First-principles data

At the DFT-PBEsol level, F6Hg2Sn (space group P-1) shows a volume per atom of 16.8 Å³/atom.

According to DFT-r2SCAN, Bi2O6PdZn (space group P2_1/c) has a high-frequency dielectric constant of 8.82, a frequency of the softest optical mode at the Brillouin-zone center of 61 1/cm, a highest Γ-point phonon frequency including LO–TO splitting of 596 1/cm and a mean wavenumber of the polar vibrational modes of 144 1/cm.

According to DFT-r2SCAN, Ge2K4SiTe6 (space group P2_1) has a calculated density of 3.94 g cm⁻³, a signed distance to the hull of all other phases (positive above) of 22 meV atom⁻¹ and an E_coh of 2.98 eV per atom.

At the DFT-r2SCAN level, Ag3B2O12Ta3 (space group P-62m) shows a calculated density of 7.13 g cm⁻³, a signed distance to the hull of all other phases (positive above) of 57 meV atom⁻¹ and an E_coh of 6.23 eV per atom.

According to a learned potential, which relaxed it where DFT didn't, Ga3Nb5ScSi (space group Amm2) has an average atomic volume at the MLIP-relaxed geometry of 16.78 Å³/atom, a ML-potential formation energy at its own relaxed geometry of -0.492 eV per atom and a ML-potential energy above competing phases at the potential's own optimised structure of 55 meV atom⁻¹.

According to r2SCAN+rVV10, α-thorium dicarbide has a calculated density of 9.14 g cm⁻³, a signed distance to the hull of all other phases (positive above) of -66 meV atom⁻¹, an E_coh of 7.66 eV per atom and a DOS(EF) of 0.33 per eV per atom. In the lab, ThC2 (C2/c) shows a density of 8.96 g/cm³ (monoclinic) and a cohesive energy of 7.35 eV per atom (monoclinic, atomization energy from thermochemical data at 298 K).

According to DFT-PBEsol, NaSnCl3 (space group R3c) has a calculated density of 2.93 g cm⁻³.

At the r2SCAN+rVV10 level, HPt2 (space group Cmm2) shows a volume per atom of 11.7 Å³/atom.

According to DFT-PBEsol, BaIr2B2 (space group I4/mmm) has a minimum eigenvalue of the electron-phonon resistivity tensor ρe-ph at 300 K of 21.37 μΩ cm, a resistivity anisotropy ρ_max/ρ_min of 1.65 and a resistivity of a square wire of width 8 nm at 300 K of 41.6 μΩ cm.

According to DFT-r2SCAN, IrLiRu2 (space group P3m1) has a volume per atom of 13.8 Å³/atom.

According to DFT-r2SCAN, Au2Li2NaPd (space group P4/mmm) has a total magnetic moment per atom of 0.00 μB/atom.

According to r2SCAN+rVV10, dicesium uranium hexachloride (space group P-3m1) has a volume per atom of 31.8 Å³/atom. As measured, it has a volume of 32.80 Å³/atom (diffraction).

According to r2SCAN+rVV10, INbO2 (space group P4mm) has a total magnetic moment per atom of 0.00 μB/atom.

At the DFT-r2SCAN level, Heusler ScNi2Sn (space group Fm-3m) shows a calculated density of 7.80 g cm⁻³, an E_coh of 4.68 eV per atom and a DOS(EF) of 0.57 per eV per atom.

At the an optimally tuned hybrid (PBE-based, with a spin-orbit correction) level, cadmium silicon diphosphide (space group I-42d) shows an excess of the minimum direct energy gap over Eg as predicted by the optimally tuned hybrid of 0.00 eV.

At the at 532 nm, r2SCAN carried to HSE06's gap by Miller's rule level, β-gallium oxide hydroxide (space group Pmn2_1) (wavelength: 532) shows a largest effective nonlinear optical coefficient d_eff under phase matching at 532 nm of 0.00 pm/V, a NLO FOM d²/n³ (phase-matched, 532 nm) of 0.00 pm²/V², a d_powder(532 nm) of 0.70 pm/V and a maximum SHG coefficient d for all-parallel polarizations at 532 nm of 1.00 pm/V.